First-principles data

Compound; Symmetry; System; Method; Remark; Result; experiment
Sn4C3Ge; P-43m; -; SevenNet-0 (machine-learned potential); -; lowest zone-center optical phonon frequency (negative if imaginary) 84.59 cm⁻¹; -
tungsten molybdenum oxide WMoO6; P21/m; -; DFT (LDA); -; hole effective mass (harmonic mean over directions) 1.654 m_e; -
magnesium tin zinc oxide MgSnZn2O4; Cm; +3% uniaxial strain along [001]; rev-vdW-DF2; -; average electron effective mass 0.24 m_e; -
tin silicide SnSi5; Imm2; -; GW (G0W0 from PBE); -; calculated electronic band gap 0.8 eV; -
gold carbide AuC6; P6/mmm; -; PET-OMAD-S (machine-learned potential); without LO-TO splitting; highest Γ-point phonon frequency 1571 cm⁻¹; -
AsGaInP; R3m; -1% biaxial strain in the (0001) plane; DFT-PBE; -; "ΔE vs. the undeformed cell 2.235 meV/atom; mean in-plane stress σ_∥ (positive = tensile) -1.382 GPa"; -
Ni; Fm-3m; -; DFT-PBE; -; "density of states within about 0.2 eV of the Fermi energy 1.708 states/eV per atom; average electron speed at the Fermi level 2.749 10⁵ m/s; DOS spin polarization near E_F -79.62 %; largest single-site spin moment (m_max) 0.606 μ_B; unscreened plasma energy averaged over polarisation directions 6.955 eV; product of resistivity and electron mean free path, averaged over directions 4.161 10⁻¹⁶ Ω m²"; "ordered moment = 0.62 μB (for Ni, neutron scattering), plasma energy = 4.88 eV (Drude fit by eye to infrared optical constants); Ni (Fm-3m): product of resistivity and mean free path = 18.3 10⁻¹⁶ Ω m² (film, 295 K, by Fuchs' model, Fuchs-Sondheimer fit of resistivity against thickness)"
barium rhenium oxide BaReO3; P63mc; on the lattice of SrReO3; DFT-PBEsol; -; "mean nearest-neighbour (NN) spacing 2.162 Å; average of the 3 shortest interatomic distances from the Ba site 2.799 Å"; -
thallium lead iodide TlPbI3; Pm-3m; -; DFT-PBE; -; "elastic constant C44 1.90 GPa; ν (Hill average) 0.344"; -
hcp Pt; -; -; MACE-MPA-0 (machine-learned potential); without LO-TO splitting; highest Γ-point phonon frequency 155 cm⁻¹; -
magnesium tin oxide MgSn2O5; Cmcm; -; DFT-PBEsol; -; cell volume per atom 13 A^3/atom; -
C5HfSi4; I-4; -; DFT-PBEsol; without LO-TO splitting; highest Γ-point phonon frequency 803 cm⁻¹; -
fluorite-type CoSi2; Fm-3m; -; DFT-PBE; -; cell volume per atom 13 A^3/atom; volume = 12.87 Å³/atom (diffraction)
thallium rubidium lead iodide TlRbPb2I6; P4/mmm; -; HSE06@PBE; -; calculated min. direct gap 1.836 eV; -
indium gallium sulfide InGaS2; -; atomically thin sheet, -0.5% biaxial strain in its plane; DFT-PBEsol; doubtful; electron affinity χ 4.4 eV; -
Zr4GeSb7; Pm; -0.8% biaxial strain in the (001) plane; PET-MAD-S 1.6 (machine-learned potential); -; "ΔE vs. the undeformed cell 1.509 meV/atom; mean in-plane stress σ_∥ (positive = tensile) -1.308 GPa"; -
InP2N3; Cm; -; RPBE; -; calculated electronic band gap 0.4 eV; -
rock-salt LaP; -; -; PET-MAD-S 1.6 (machine-learned potential); -; cell volume per atom 27 A^3/atom; volume = 27.34 Å³/atom (diffraction)
NaLiFe2As2; P4mm; -; MACE-MPA-0 (machine-learned potential); -; "G_Hill 34.14 GPa; Young's modulus E in the Hill approximation 87.78 GPa; elastic constant C11 105.3 GPa; elastic constant C12 45.01 GPa; elastic constant C13 49.60 GPa; elastic constant C33 116.8 GPa"; -
Ba2BiMn2Sb3; I4mm; -1.5% biaxial strain in the (001) plane; DFT-PBE; -; "unit cell dimension a 4.424 Å; c-axis lattice parameter 25.15 Å; ρ_calc 6.468 g/cm3; mean nearest-neighbour (NN) spacing 3.051 Å; shortest bond length from Sb to its first coordination sphere 2.730 Å; longest Sb bond length in the first coordination shell 3.584 Å"; -
CNTi2; P4/mmm; at 6 GPa; GFN1-xTB (tight binding); -; cell volume per atom 9 A^3/atom; -
CO4Ti; F-43m; -; MACE-MPA-0 (machine-learned potential); -; "G_Hill 25.83 GPa; Young's modulus E in the Hill approximation 72.69 GPa; elastic constant C11 152.6 GPa; elastic constant C12 119.6 GPa; elastic constant C44 34.85 GPa; ν (Hill average) 0.407"; -
niobium phosphide NbP; P-6m2; +1.5% biaxial strain in the (0001) plane; MS2; -; "density of states within about 0.2 eV of the Fermi energy 0.244 states/eV per atom; average electron speed at the Fermi level 3.411 10⁵ m/s"; -
Al4As5Ga4N3; Pm; -; MACE-MPA-0 (machine-learned potential); -; lowest zone-center optical phonon frequency (negative if imaginary) 52.24 cm⁻¹; -
hafnium iron tin carbide Hf3Fe6Sn2C; P-3m1; -; PET-OMat-S (machine-learned potential); -; lowest zone-center optical phonon frequency (negative if imaginary) -289.9 cm⁻¹; -
GeSi2O6; C222; +2% uniaxial strain along [010]; DFT-PBEsol; -; "unit cell dimension a 5.132 Å; lattice constant b 9.226 Å; c-axis lattice parameter 5.605 Å; ρ_calc 2.813 g/cm3; mean nearest-neighbour (NN) spacing 1.632 Å; shortest bond length from Ge to its first coordination sphere 1.736 Å"; -
BiFeO6PbSr; F-43m; -; WC; "not the ground state; doubtful: it includes the strain energy of another functional's geometry"; E_form -1.6 eV atom⁻¹; -
cobalt aluminum germanide Co9Al2Ge; P-3m1; -; DFT-PBEsol; -; "ρ_calc 8.306 g/cm3; mean nearest-neighbour (NN) spacing 2.481 Å; unit cell dimension a 4.984 Å; c-axis lattice parameter 6.105 Å; average of the 12 shortest interatomic distances from the Co site 2.492 Å"; -
Mn-Fe-Ni compound Mn7FeNi8; Fmmm; -; revPBE; -; "density of states within about 0.4 eV of the Fermi energy 0.787 states/eV per atom; DOS spin polarization near E_F -52.16 %; largest single-site spin moment (m_max) 3.541 μ_B"; -
zirconium titanium silicide ZrTiSi4; P2/c; -; DFT-PBEsol; -; "unit cell dimension a 4.873 Å; lattice constant b 8.721 Å; c-axis lattice parameter 4.873 Å; ρ_calc 4.619 g/cm3; mean nearest-neighbour (NN) spacing 2.561 Å; lattice angle β of the conventional cell 119.2 degrees"; -
Hf2S3Se3Ti; P3m1; -; GLLB-SC; -; hole effective mass (harmonic mean over directions) 0.252 m_e; -
GaAl3As3Sb; Cm; +4.5% shear strain between [001] and [010]; PBE+D3(BJ); -; average electron effective mass 0.31 m_e; -